Crystal, Space group, System, Theory, Remark, Result, lab value
V₃Ni₄Si₄, Immm, "Ga substitutional on Si (8-fold site), substituted fraction x = 1/12", DFT (PBEsol), -, a 3.599 Å; unit-cell edge length b 6.259 Å; c-axis length 11.81 Å; average distance from the dopant site to its 2 nearest neighbors 2.259 Å; relative variation of the volume per atom 0.634 %, -
FeCoAl₂, P4/mmm, -, r2SCAN meta-GGA, doubtful, a 4.066 Å; c-axis length 2.847 Å, -
CoPd₃, I4/mmm, -, DFT (PBEsol), -, a 3.789 Å; c-axis length 7.643 Å; ρ 11.45 g/cm3; mean NN distance 2.679 Å; separation of the closest pair of atoms 2.679 Å, -
Sr₄Cu₂Al₃, C2/m, -, r2SCAN meta-GGA, -, a 16.95 Å; unit-cell edge length b 4.042 Å; c-axis length 7.856 Å; ρ 3.639 g/cm3; mean NN distance 2.849 Å; angle β between the conventional lattice vectors a and c 108.8 degrees, -
Y₂InP, R3̄m, -, r2SCAN meta-GGA, -, a 3.918 Å; c-axis length 23.76 Å; ρ 5.104 g/cm3; mean NN distance 2.898 Å; separation of the closest pair of atoms 2.776 Å, -
Co3PtNi2, -, "(100) film, about 11 Å thick (on the ordered crystal's own axes)", DFT (PBEsol), -, a 2.558 Å; unit-cell edge length b 7.024 Å; mean NN distance 2.410 Å; thickness between the outermost atoms 9.836 Å, -
scandium aluminate perovskite, -, "Ca substitutional on Sc, substituted fraction x = 1/8", r2SCAN meta-GGA, -, a 5.248 Å; unit-cell edge length b 7.209 Å; c-axis length 4.970 Å; average distance from the dopant site to its 8 nearest neighbors 2.384 Å; relative variation of the volume per atom 1.284 %, -
aluminum phosphide, P4₂/mnm, -, r2SCAN meta-GGA, -, a 6.643 Å; c-axis length 3.897 Å, -
Rb₂InGaAs₂O, P1, -, HSE06 hybrid DFT, -, a 12.64 Å; unit-cell edge length b 4.178 Å; c-axis length 8.142 Å; ρ 4.680 g/cm3; mean NN distance 2.458 Å; average distance between each Ga atom and its closest neighbour 1.855 Å, -
Mo₃VSeTe₇, P3m1, "S substitutional on Te (site 6 of 7), substituted fraction x = 1/21", r2SCAN+rVV10, -, a 3.509 Å; c-axis length 27.94 Å; average distance from the dopant site to its 3 nearest neighbors 2.353 Å; relative variation of the volume per atom -0.995 %, -
Mg₂Pd₃Sn₃, P6₃/mcm, -, r2SCAN meta-GGA, -, a 7.938 Å; c-axis length 5.758 Å; ρ 7.653 g/cm3; mean NN distance 2.742 Å; separation of the closest pair of atoms 2.697 Å, -
full-Heusler FeCo₂Ge, -, "Pt substitutional on Ge, 25% Pt doping", DFT (PBEsol), -, a 5.671 Å; average distance from the dopant site to its 8 nearest neighbors 2.530 Å; relative variation of the volume per atom 1.147 %, -
In3Ga2As4Sb, Cm, -, r2SCAN meta-GGA, -, a 14.09 Å; unit-cell edge length b 4.262 Å; c-axis length 10.41 Å, -
NiCuSn₆, R3̄, "Co substitutional on Ni, substituted fraction x = 1/4", r2SCAN meta-GGA, -, a 6.210 Å; c-axis length 16.52 Å; average distance from the dopant site to its 6 nearest neighbors 2.502 Å; relative variation of the volume per atom 0.068 %, -
WNb6, C2/m, -, r2SCAN meta-GGA, -, a 18.91 Å; unit-cell edge length b 4.653 Å; c-axis length 2.816 Å; ρ 9.992 g/cm3; mean NN distance 2.798 Å; angle β between the conventional lattice vectors a and c 96.01 degrees, -
Mo₂P₃, C2/m, -, r2SCAN meta-GGA, -, a 12.78 Å; unit-cell edge length b 3.182 Å; c-axis length 9.295 Å; ρ 6.094 g/cm3; mean NN distance 2.377 Å; angle β between the conventional lattice vectors a and c 124.8 degrees, -
Mn₃ZnC, Pm3̄m, -, DFT (PBEsol), -, a 3.783 Å, a = 3.93 Å (powder)
D011 nickel trialuminide, -, "Sn substitutional on Ni, substituted fraction x = 1/8", r2SCAN meta-GGA, -, a 6.553 Å; unit-cell edge length b 7.510 Å; c-axis length 4.901 Å; average distance from the dopant site to its 9 nearest neighbors 2.765 Å; relative variation of the volume per atom 5.297 %, -
chalcopyrite zinc silicon phosphide, -, "Hf substitutional on Zn, substituted fraction x = 1/8", r2SCAN meta-GGA, -, a 5.416 Å; c-axis length 10.49 Å; average distance from the dopant site to its 4 nearest neighbors 2.483 Å; relative variation of the volume per atom 1.891 %, -
In₆P₄AsSb, P3m1, "Si substitutional on As, substituted fraction x = 1/4", r2SCAN meta-GGA, -, a 4.247 Å; c-axis length 21.16 Å; average distance from the dopant site to its 4 nearest neighbors 2.537 Å; relative variation of the volume per atom -0.589 %, -
NpIrSn, P6̄2m, "Bi substitutional on Sn, substituted fraction x = 1/9", DFT (PBEsol), -, a 7.335 Å; c-axis length 3.972 Å; average distance from the dopant site to its 4 nearest neighbors 2.817 Å; relative variation of the volume per atom 0.793 %, -
La₂Ir₄InGa₃, P4̄m2, -, r2SCAN meta-GGA, -, a 4.329 Å; c-axis length 10.48 Å, -
HfZr₃Ti₄N₄, Pm, -, r2SCAN meta-GGA, -, a 5.162 Å; unit-cell edge length b 3.164 Å; c-axis length 10.38 Å, -
Cu4Zn3, C2/m, -, r2SCAN meta-GGA, -, a 4.414 Å; unit-cell edge length b 18.44 Å; c-axis length 2.636 Å; ρ 8.685 g/cm3; mean NN distance 2.558 Å; average distance between Zn and its 12 nearest neighbours 2.596 Å, -